DFT results

PbPdO2 in Imma, no. 74, +0.75% [001] uniaxial strain | PBE | a 5.517 Å | unit cell dimension b 9.558 Å | length of lattice vector c 4.811 Å | density 9.049 g/cm3 | mean NN distance 2.141 Å | shortest bond length from O to its first coordination sphere 2.061 Å [measured: PbPdO2 (Imma): a = 5.46 Å (powder XRD, on the paper's own axes)]
ordered Zr0.5Ti0.5N in C2/m, no. 12 | r²SCAN | formation enthalpy -1.93 eV per atom
SiSn in Fm-3m, +1.5% biaxial strain in the (001) plane | MACE-MPA-0 (machine-learned potential) | volume per atom 22.7 A^3/atom
4H-SiC, biaxially strained by -2.4% in the (0001) plane, cell otherwise fixed | PET-OMat-S+D3(BJ) (machine-learned potential) | strain energy 23.87 meV atom⁻¹ | average in-plane stress (σ_xx + σ_yy)/2 (tensile > 0) -16.24 GPa
B2PSb in P3m1 | PBEsol | formation enthalpy 0.14 eV per atom
Al4TeSe2S in P3m1, no. 156, -1.5% equibiaxial strain in (0001) | CHGNet 0.3.0+D3(BJ) (machine-learned potential) | volume per atom 23.2 A^3/atom
Al3PAs2 in I-4m2, no. 119 | LDA | mean high-frequency relative permittivity 9.413
MgInAlO4 in R3m, no. 160 | SevenNet-0 (machine-learned potential) | lowest ω_opt(Γ) (< 0 if imaginary) 111.4 cm⁻¹